Simulation summary

[EAM (force field)] AgCuAl2 [P-6m2] (remark: doubtful: it relaxed to a cell whose proportions differ from the given one's by over 8%): mean atomic volume = 15.6 Å³/atom
[PBE0@PBE] Mg2ZnO3 [P-3m1], under biaxial strain of -1.2% in the (0001) plane: calculated VBM–CBM gap = 5.72 eV
[PBEsol] iodine pentoxide (I2O5) [P2_1/c], under biaxial strain of +1.5% in the (010) plane (remark: doubtful): hole effective mass (harmonic mean over directions) = 3.809 m0
[PBE] GaAlP2 [P-4m2], under biaxial strain of +1.5% in the (001) plane (remark: without LO-TO splitting): highest optical phonon frequency at Γ = 431 cm^-1
[LDA] ScPdSb [F-43m], with the lattice vectors of ScNiSb: effective mass of electrons = 0.77 m0
[r²SCAN] GeSnSTe [P4/mmm], under 4 GPa: mean atomic volume = 24.7 Å³/atom
[LDA] In2Ga3B3N8 [Pm] (remark: doubtful: it includes the strain energy of another functional's geometry): formation energy per atom = -0.49 eV per atom
[MACE-MPA-0 (machine-learned potential)] Cu2NiO4 [Imma], (001)-plane biaxial strain: -1.5%, cell clamped out of plane (remark: doubtful: it relaxed to a cell whose proportions differ from the given one's by over 8%): strain-induced change in total energy = 4.889 meV/atom, mean in-plane stress σ_∥ (positive = tensile) = -5.315 GPa
[LDA] MoSb2 [Pnnm]: mean atomic volume = 22.9 Å³/atom
[vdW-DF-cx] MoPO5 [P4/n]: hole effective mass (harmonic mean over directions) = 4.472 m0, largest local magnetic moment (spin contribution) = 0.779 μB
[PBEsol] Mg3Si2GeP6 [P31m]: calculated VBM–CBM gap = 0.00 eV
[r²SCAN] ZrWN2 [P-6m2] (remark: doubtful: it includes the strain energy of another functional's geometry): formation energy per atom = -0.89 eV per atom
[rSCAN] platinum disulfide (PtS2), atomically thin sheet, +1.2% in-plane biaxial strain: calculated VBM–CBM gap = 1.93 eV
[r²SCAN] Sr2HfTiO6 [Amm2], under biaxial strain of +1.5% in the (001) plane: length of lattice vector a = 8.079 Å, b lattice parameter = 5.798 Å, c lattice constant = 5.682 Å, ρ = 6.209 g/cm³, average nearest-neighbour interatomic distance = 2.099 Å, shortest bond length from O to its first coordination sphere = 1.880 Å
[PBE+D3(BJ)] Mo3ReS6Se2 [P3m1]: mean atomic volume = 17.7 Å³/atom
[CHGNet 0.3.0 (machine-learned potential)] NaLaTiTaO6 [F-43m] (remark: without LO-TO splitting): highest optical phonon frequency at Γ = 668 cm^-1
[PBE] Ga3InO6 [Cm], under 2.5 GPa: length of lattice vector a = 12.68 Å, b lattice parameter = 3.159 Å, c lattice constant = 5.977 Å, ρ = 5.981 g/cm³, average nearest-neighbour interatomic distance = 1.901 Å, shortest bond length from In to its first coordination sphere = 2.115 Å
[PBE] lanthanum copper oxysulfide (LaCuOS) [P4/nmm]: mean atomic volume = 17.1 Å³/atom [expt.: volume 17.00 Å³/atom (diffraction)]
[r²SCAN] B2 RuAl [Pm-3m]: D(E) averaged from about 0.2 eV below to about 0.2 eV above E_F = 0.759 states/eV per atom, mean carrier speed at the Fermi energy = 5.806 10⁵ m/s, isotropically averaged Drude plasma energy = 8.020 eV, bulk resistivity × MFP, directional mean = 5.545 10⁻¹⁶ Ω m²
[PBEsol] SnSi5C6 [Cm], under biaxial strain of +2.4% in the (001) plane: hole effective mass (harmonic mean over directions) = 0.562 m0, strain-induced change in total energy = 15.62 meV/atom, mean in-plane stress σ_∥ (positive = tensile) = 9.017 GPa
[SevenNet-0 (machine-learned potential)] Na2TeO [P31m] (remark: doubtful: it relaxed to a cell whose proportions differ from the given one's by over 8%): mean atomic volume = 23.3 Å³/atom
[rev-vdW-DF2] Al3B5N8 [Pmm2], at 8 GPa: length of lattice vector a = 5.397 Å, b lattice parameter = 5.763 Å, c lattice constant = 4.796 Å, ρ = 2.750 g/cm³, average nearest-neighbour interatomic distance = 1.501 Å, shortest bond length from B to its first coordination sphere = 1.378 Å
[HSE06] germanium telluride (GeTe), atomically thin sheet: electron affinity χ = 3.25 eV
[PBEsol] TaOTe [Pmn2_1], under 7.5 GPa: D(E) averaged from about 0.2 eV below to about 0.2 eV above E_F = 0.569 states/eV per atom
[PBEsol] TaNb3N4 [Pmm2], (001)-plane biaxial strain: +4.5%, cell clamped out of plane (remark: without LO-TO splitting): highest optical phonon frequency at Γ = 539 cm^-1
[PET-OMat-S (machine-learned potential)] LiLu4InS8 [F-43m]: formation energy per atom = -1.75 eV per atom
[MACE-MPA-0 (machine-learned potential)] CuAuSn6Bi2 [C2]: K_0 = 46 GPa
[PW91] Ru3Ni [Pmmm], under 7.5 GPa: D(E) averaged from about 0.2 eV below to about 0.2 eV above E_F = 1.173 states/eV per atom, mean carrier speed at the Fermi energy = 3.899 10⁵ m/s
[revPBE+D3(BJ)] GaBAsSb [R3m]: calculated VBM–CBM gap = 0.75 eV
[HSE06] Al2NP [P3m1], under biaxial strain of +0.5% in the (0001) plane: calculated VBM–CBM gap = 0.24 eV
[PBE] HfZr2TaN4 [P3m1]: mean atomic volume = 11.6 Å³/atom
[r²SCAN] rutile tin dioxide: mean atomic volume = 12.1 Å³/atom [expt.: volume 11.91 Å³/atom (diffraction)]